{"formula": "Fe3Ni2", "sg": "P4/mmm", "case": "-0.8% uniaxial strain along [100]", "xc": "MACE-MPA-0 (machine-learned potential)", "strain-induced change in total energy [meV atom⁻¹]": 0.556, "uniaxial stress (+ tensile, − compressive) [GPa]": -1.971}
{"formula": "Sc6RuTe2", "sg": "P-62m", "xc": "PBEsol+DMFT", "largest screened d-shell local moment in the paramagnetic phase [Bohr magnetons]": 0.051, "highest instantaneous on-site magnetic moment of the d electrons [Bohr magnetons]": 1.480, "mass enhancement factor": 1.011}
{"formula": "CoNi5O8", "sg": "F-43m", "xc": "PBEsol", "remark": "doubtful", "atomic volume [Å^3/atom]": 9.3}
{"formula": "Mn2Fe5Co3", "sg": "P2/m", "xc": "PBEsol", "remark": "doubtful", "ρ [g/cm3]": 9.126, "mean NN distance [angstrom]": 2.412, "lattice constant a [angstrom]": 4.239, "cell parameter along the b axis [angstrom]": 2.437, "unit-cell edge length c [angstrom]": 10.08, "lattice angle β of the conventional cell [degrees]": 98.40}
{"formula": "CoPdAu2In", "sg": "P3m1", "case": "+2% uniaxial strain along [0001], other dimensions held", "xc": "HSE06", "calculated E_g [eV]": 0.00}
{"formula": "TlInB2O6", "sg": "R-3", "case": "-1% biaxial strain in the (11-20) plane", "xc": "HSE06@PBE", "calculated direct band gap [eV]": 3.846}
{"formula": "Co5Ge", "sg": "Cmmm", "xc": "MACE-MPA-0 (machine-learned potential)", "remark": "without LO-TO splitting", "highest-frequency Γ mode without LO–TO splitting [cm^-1]": 241}
{"formula": "Y2Ni3AlGe4", "sg": "P-4m2", "xc": "PBEsol", "remark": "without LO-TO splitting", "highest-frequency Γ mode without LO–TO splitting [cm^-1]": 341}
{"formula": "InGaAl2N4", "sg": "P3m1", "xc": "HSE03", "calculated direct band gap [eV]": 2.111}
{"formula": "calcium tungsten oxide", "sg": "I41/a", "xc": "r²SCAN", "atomic volume [Å^3/atom]": 13.1, "experiment": "volume 13.03 Å³/atom (diffraction)"}
{"formula": "K2HfPoO6", "sg": "Fm-3m", "xc": "PET-MAD-S 1.6 (machine-learned potential)", "longitudinal sound velocity v_l (polycrystalline) [km s⁻¹]": 6.640, "polycrystalline transverse sound velocity [km s⁻¹]": 3.927, "Debye temperature from elastic constants [K]": 538.7}
{"formula": "Ni3Cu4", "sg": "R3m", "xc": "PET-OMat-S (machine-learned potential)", "remark": "without LO-TO splitting", "highest-frequency Γ mode without LO–TO splitting [cm^-1]": 283}
{"formula": "BeHg3S2Te2", "sg": "R3m", "xc": "PBEsol", "elastic stiffness c44 [GPa]": 12.78, "ν_H": 0.361, "longitudinal sound velocity v_l (polycrystalline) [km s⁻¹]": 3.192, "polycrystalline transverse sound velocity [km s⁻¹]": 1.489, "Debye temperature from elastic constants [K]": 167.3}
{"formula": "B2 PdAl", "sg": "Pm-3m", "case": "+0.5% uniaxial strain along [111]", "xc": "HSE06", "calculated E_g [eV]": 0.00}
{"formula": "Pd2Ni", "sg": "P-3m1", "xc": "PET-OMat-S (machine-learned potential)", "bulk modulus K [GPa]": 170}
{"formula": "SnPbMg2Se2Te2", "sg": "P3m1", "xc": "WC", "average electron effective mass [mₑ]": 0.30}